Calculated properties

Crystal  Space group  System  Functional  Remark  Result  measured
bcc Ba  -  under biaxial strain of +3% in the (001) plane, other dimensions fixed  DFT-PBEsol  -  resistivity from phonons at 300 K (in the basal plane) 31.72 μΩ cm; resistivity from phonons at 300 K (along c) 32.32 μΩ cm; electron-phonon coupling constant λ 0.252; electrons' mean free path at 300 K 10.06 nm  unstrained Ba (Im-3m): resistivity 33.2 μΩ cm (polycrystal, 293 K, handbook value), resistivity 34 μΩ cm (298 K)
ordered SrMg$_{0.5}$Zn$_{0.5}$  R3m  -  DFT-r2SCAN  -  resistivity from phonons at 300 K (in the basal plane) 32.11 μΩ cm; resistivity from phonons at 300 K (along c) 40.77 μΩ cm; electron-phonon coupling constant λ 0.597; electrons' mean free path at 300 K 4.872 nm  -
Sc$_2$Se  P6$_3$/mmc  -  DFT-r2SCAN  -  resistivity from phonons at 300 K (in the basal plane) 96.79 μΩ cm; resistivity from phonons at 300 K (along c) 113.1 μΩ cm; electron-phonon coupling constant λ 0.748; electrons' mean free path at 300 K 1.521 nm  -
BaZnSi3  I-4m2  -  DFT-r2SCAN  -  resistivity from phonons at 300 K (in the basal plane) 32.61 μΩ cm; resistivity from phonons at 300 K (along c) 514.5 μΩ cm; electron-phonon coupling constant λ 0.949; electrons' mean free path at 300 K 4.332 nm  -
Ru$_2$Pt  R32  -  DFT-PBEsol  -  resistivity from phonons at 300 K (in the basal plane) 23.47 μΩ cm; resistivity from phonons at 300 K (along c) 17.73 μΩ cm; electron-phonon coupling constant λ 0.561; electrons' mean free path at 300 K 4.070 nm  -
LaNi$_2$P$_2$  I4/mmm  -  DFT-r2SCAN  -  resistivity from phonons at 300 K (in the basal plane) 38.58 μΩ cm; resistivity from phonons at 300 K (along c) 24.24 μΩ cm; electron-phonon coupling constant λ 0.449; electrons' mean free path at 300 K 5.735 nm  resistivity 152 μΩ cm (polycrystal, 300 K, four-probe ac)
ZrTa5Pt2  P-4m2  on the lattice of TiTa5Pt2  DFT-PBEsol  -  resistivity from phonons at 300 K (in the basal plane) 117.9 μΩ cm; resistivity from phonons at 300 K (along c) 70.48 μΩ cm; electron-phonon coupling constant λ 0.745; electrons' mean free path at 300 K 3.515 nm  -
YAu$_2$Mg$_2$  I4/mmm  -  DFT-r2SCAN  -  resistivity from phonons at 300 K (in the basal plane) 13.40 μΩ cm; resistivity from phonons at 300 K (along c) 14.51 μΩ cm; electron-phonon coupling constant λ 0.420; electrons' mean free path at 300 K 8.157 nm  -
BaPt2In2  I4/mmm  -  DFT-r2SCAN  -  resistivity from phonons at 300 K (in the basal plane) 16.87 μΩ cm; resistivity from phonons at 300 K (along c) 26.50 μΩ cm; electron-phonon coupling constant λ 0.477; electrons' mean free path at 300 K 7.065 nm  -
Ta$_2$NbMo$_3$  R$\bar{3}$m  at the lattice parameters of Hf$_2$NbMo$_3$  DFT-PBEsol  -  resistivity from phonons at 300 K (in the basal plane) 34.54 μΩ cm; resistivity from phonons at 300 K (along c) 41.65 μΩ cm; electron-phonon coupling constant λ 0.541; electrons' mean free path at 300 K 3.878 nm  -
AgLaCu  P4/nmm  on the lattice of MgLaCu  DFT-r2SCAN  -  resistivity from phonons at 300 K (in the basal plane) 34.74 μΩ cm; resistivity from phonons at 300 K (along c) 91.79 μΩ cm; electron-phonon coupling constant λ 0.628; electrons' mean free path at 300 K 3.354 nm  -
HfTaW$_2$Mo$_4$  P4/mmm  -  DFT-r2SCAN  -  resistivity from phonons at 300 K (in the basal plane) 5.384 μΩ cm; resistivity from phonons at 300 K (along c) 5.237 μΩ cm; electron-phonon coupling constant λ 0.256; electrons' mean free path at 300 K 15.67 nm  -
HfS  P6$_3$/mmc  -  DFT-PBEsol  doubtful: two programs disagree under PBEsol  resistivity from phonons at 300 K (in the basal plane) 24.43 μΩ cm; electron-phonon coupling constant λ 0.404  -
Y3SbTe2  P-3m1  on the lattice of In3SbTe2  DFT-PBEsol  -  resistivity from phonons at 300 K (in the basal plane) 32.45 μΩ cm; resistivity from phonons at 300 K (along c) 31.13 μΩ cm; electron-phonon coupling constant λ 0.496; electrons' mean free path at 300 K 5.044 nm  -
YScCd  I4mm  -  DFT-r2SCAN  doubtful  resistivity from phonons at 300 K (in the basal plane) 120.3 μΩ cm; resistivity from phonons at 300 K (along c) 163.7 μΩ cm; electron-phonon coupling constant λ 1.270; electrons' mean free path at 300 K 1.488 nm  -
LaZnAl  P4/nmm  -  DFT-r2SCAN  -  resistivity from phonons at 300 K (in the basal plane) 35.95 μΩ cm; resistivity from phonons at 300 K (along c) 130.3 μΩ cm; electron-phonon coupling constant λ 0.363; electrons' mean free path at 300 K 6.176 nm  -
tetragonal Nb$_4$N$_3$  -  -  DFT-r2SCAN  doubtful  resistivity from phonons at 300 K (in the basal plane) 33.74 μΩ cm; resistivity from phonons at 300 K (along c) 42.09 μΩ cm; electron-phonon coupling constant λ 0.898; electrons' mean free path at 300 K 3.349 nm  NbN0.75 (alloy): resistivity 109 μΩ cm (300 K)
Zr$_4$In$_2$BC  P$\bar{3}$m1  -  DFT-r2SCAN  -  resistivity from phonons at 300 K (in the basal plane) 20.59 μΩ cm; resistivity from phonons at 300 K (along c) 241.9 μΩ cm; electron-phonon coupling constant λ 0.454; electrons' mean free path at 300 K 5.850 nm  -
HfCdZn  P4/nmm  at the lattice parameters of HfAgZn  DFT-r2SCAN  -  resistivity from phonons at 300 K (in the basal plane) 42.71 μΩ cm; resistivity from phonons at 300 K (along c) 68.04 μΩ cm; electron-phonon coupling constant λ 0.880; electrons' mean free path at 300 K 3.324 nm  -
AlB2-type ScB$_2$  P6/mmm  -  DFT-PBEsol  -  resistivity from phonons at 300 K (in the basal plane) 7.257 μΩ cm; electron-phonon coupling constant λ 0.296; electrons' mean free path at 300 K 14.18 nm  resistivity 15 μΩ cm (295 K)
TaPd$_6$In  P4/mmm  -  DFT-r2SCAN  -  resistivity from phonons at 300 K (in the basal plane) 14.34 μΩ cm; resistivity from phonons at 300 K (along c) 15.82 μΩ cm; electron-phonon coupling constant λ 0.073; electrons' mean free path at 300 K 34.84 nm  -
Hf$_2$GaC  R$\bar{3}$m  at the lattice parameters of Ti$_2$GaC  DFT-r2SCAN  -  resistivity from phonons at 300 K (in the basal plane) 10.97 μΩ cm; resistivity from phonons at 300 K (along c) 24.23 μΩ cm; electron-phonon coupling constant λ 0.308; electrons' mean free path at 300 K 10.86 nm  -
Cu$_2$PdZn$_4$  I4/mmm  -  DFT-r2SCAN  -  resistivity from phonons at 300 K (in the basal plane) 15.28 μΩ cm; resistivity from phonons at 300 K (along c) 8.454 μΩ cm; electron-phonon coupling constant λ 0.340; electrons' mean free path at 300 K 13.35 nm  -
Pt$_2$Cu$_3$Al$_3$  P$\bar{6}$2m  at the lattice parameters of Ni$_2$Cu$_3$Al$_3$  DFT-r2SCAN  -  resistivity from phonons at 300 K (in the basal plane) 8.800 μΩ cm; resistivity from phonons at 300 K (along c) 11.29 μΩ cm; electron-phonon coupling constant λ 0.285; electrons' mean free path at 300 K 15.09 nm  -
LaPtGeN  P4/nmm  -  DFT-PBEsol  -  resistivity from phonons at 300 K (in the basal plane) 64.06 μΩ cm; resistivity from phonons at 300 K (along c) 37.92 μΩ cm; electron-phonon coupling constant λ 0.424; electrons' mean free path at 300 K 4.840 nm  -
ZrAgCu  P$\bar{6}$m2  -  DFT-r2SCAN  -  resistivity from phonons at 300 K (in the basal plane) 38.18 μΩ cm; resistivity from phonons at 300 K (along c) 25.16 μΩ cm; electron-phonon coupling constant λ 0.676; electrons' mean free path at 300 K 3.758 nm  -
TiZrSnC  P6$_3$mc  at the lattice parameters of ScZrSnC  DFT-PBEsol  -  resistivity from phonons at 300 K (in the basal plane) 17.50 μΩ cm; resistivity from phonons at 300 K (along c) 56.77 μΩ cm; electron-phonon coupling constant λ 0.369; electrons' mean free path at 300 K 6.512 nm  -
Ta2Pd  I4/mcm  on the lattice of Ta2Ni  DFT-r2SCAN  -  resistivity from phonons at 300 K (in the basal plane) 69.02 μΩ cm; resistivity from phonons at 300 K (along c) 38.25 μΩ cm; electron-phonon coupling constant λ 0.824; electrons' mean free path at 300 K 2.244 nm  -
TiIr2Zn  P4/mmm  -  DFT-r2SCAN  -  resistivity from phonons at 300 K (in the basal plane) 13.24 μΩ cm; resistivity from phonons at 300 K (along c) 6.994 μΩ cm; electron-phonon coupling constant λ 0.079; electrons' mean free path at 300 K 42.35 nm  -
WPtNi$_2$  I$\bar{4}$m2  -  DFT-r2SCAN  -  resistivity from phonons at 300 K (in the basal plane) 19.09 μΩ cm; resistivity from phonons at 300 K (along c) 59.13 μΩ cm; electron-phonon coupling constant λ 0.405; electrons' mean free path at 300 K 5.635 nm  -
TaRhRu2  I-4m2  on the lattice of TaRhCu2  DFT-r2SCAN  -  resistivity from phonons at 300 K (in the basal plane) 13.67 μΩ cm; resistivity from phonons at 300 K (along c) 13.30 μΩ cm; electrons' mean free path at 300 K 5.731 nm  -
MgY$_2$Ag  P4/mmm  -  DFT-r2SCAN  -  resistivity from phonons at 300 K (in the basal plane) 38.41 μΩ cm; resistivity from phonons at 300 K (along c) 49.85 μΩ cm; electron-phonon coupling constant λ 0.443; electrons' mean free path at 300 K 3.777 nm  -